At the PBE+D3 level, rhombohedral Ce15B8N25 (R-3c) shows a theoretical band gap of 0.00 eV. According to RPBE, FeNbSb half-Heusler has an average volume per atom of 17.9 Å³ per atom. In the lab, LaFeO3 (Pnma) shows a formation enthalpy of -1351 kJ/mol, or -2.801 eV/atom (compiled experimental thermochemistry). According to r2SCAN+rVV10, orthorhombic LaFeO3 (Pnma) has a heat of formation of -2.85 eV atom⁻¹. As measured, CuSO4 (Pnma) has a static permittivity of 10.3 (293 K, anhydrous). At the PBE+D3 level, orthorhombic CuSO4 (Pnma) shows a static dielectric constant ε0 of 11.8. According to RPBE, Reuss's bound, as under hydrostatic pressure, KPb2Cl5 (P21/c) has a bulk modulus B of 6 GPa. In experiments on HgSb4S8 (C2/c), the electronic permittivity is 7 (livingstonite, 295 K). According to DFT-LDA, monoclinic HgSb4S8 (C2/c) has a high-frequency dielectric constant ε∞ of 14.3. As measured, LiB3O5 (Pna21) has a formation enthalpy of -2335.9 kJ/mol, or -2.69 eV/atom (orthorhombic, 298 K). According to r2SCAN meta-GGA, LBO (LiB3O5) has a heat of formation of -2.58 eV atom⁻¹. At the revPBE level, orthorhombic Ho2Ba3P4S16 (Pbcn) shows a heat of formation of -1.13 eV atom⁻¹. According to LAK, magnetoplumbite-type Fe12SrO19 has a heat of formation of -1.94 eV atom⁻¹. At the OFR2 level, 211 MAX phase AlTi2C shows an elastic stiffness constant C33 of 292 GPa, an elastic stiffness constant C44 of 118 GPa and an elastic stiffness constant C66 of 127 GPa. When Tb (P63/mmc) is measured, a = 3.605, c = 5.697 Å (α, hcp, 298 K). At the revPBE+D3 level, hcp Tb (P6_3/mmc) shows a cell length a of 3.569 Å and a unit-cell parameter c of 5.600 Å. In experiments on Ni2Mo3O8 (P63mc), the ordered moment is 1.47 μB (hexagonal, polar honeycomb M2Mo3O8 type, single crystal, for Ni, 2 K, single-crystal neutron diffraction). According to vdW-DF3-opt2, hexagonal Ni2Mo3O8 (nickel molybdenum oxide) (P6_3mc) has a spin magnetic moment μS on the nickel atom of 1.39 Bohr magnetons. According to PBE0, monoclinic CeNaP2Se6 (P2_1/c) has a theoretical band gap of 3.68 eV. At the BLYP level, α-CdSO4 shows a theoretical direct band gap of 2.98 eV. When La3Se4 (I-43d) is measured, the volume is 26.56 Å³/atom (diffraction). At the revPBE+D3 level, Th3P4-type La3Se4 shows an average volume per atom of 25.5 Å³ per atom. In experiments on GaCoFe2 (Fm-3m), the volume is 11.99 Å³/atom (diffraction). At the r2SCANh level, inverse Heusler GaCoFe2 shows an average volume per atom of 12.0 Å³ per atom. In the lab, BaClF (P4/nmm) shows a C33 of 65.6 GPa (sound velocities), a C44 of 20.4 GPa (sound velocities) and a C66 of 23.8 GPa (sound velocities). At the BLYP level, matlockite-type BaClF (P4/nmm) shows an elastic stiffness constant C33 of 51.9 GPa, an elastic stiffness constant C44 of 16.7 GPa and an elastic stiffness constant C66 of 18.2 GPa. As measured, TiNiO3 (R-3) has a volume of 10.11 Å³/atom (diffraction). According to r2SCAN meta-GGA, ilmenite TiNiO3 (R-3) has an average volume per atom of 10.0 Å³ per atom. According to evGW0, orthorhombic BaBr2 (Pnma) (r2SCAN+rVV10 optimized structure) has a theoretical direct band gap of 7.08 eV. At the r2SCAN0 level, stibnite Sb2S3 (Pnma) (remark: without LO-TO splitting) shows a top zone-centre optical mode of 372 cm-1. In experiments on CsOs2O6 (Fd-3m), the Debye temperature is 232 K (β-pyrochlore). According to DFT-LDA, CsOs2O6 (Fd-3m) has a longitudinal sound speed of 5.89 km/s, a vT of 3.40 km/s and a Debye temperature of 464 K. In experiments on RbBr (Fm-3m), the electronic permittivity is 2.33 (rock-salt, square of optical refractive index). According to BLYP, rock-salt RbBr (Fm-3m) has a high-frequency dielectric constant ε∞ of 2.38. In the lab, In4Te3 (Pnnm) shows a band gap of 0.48 eV. According to CAM-B3LYP, orthorhombic In4Te3 (indium telluride) (Pnnm) (r2SCAN+rVV10 optimized structure) has a theoretical direct band gap of 2.52 eV. Experiment gives LaSi (Pnma) a = 8.392, b = 3.999, c = 6.062 Å (X-ray diffraction, on the paper's own axes). According to optB88-vdW, FeB-type LaSi (Pnma) has a cell length a of 8.480 Å, a b-axis length of 4.011 Å and a unit-cell parameter c of 6.043 Å.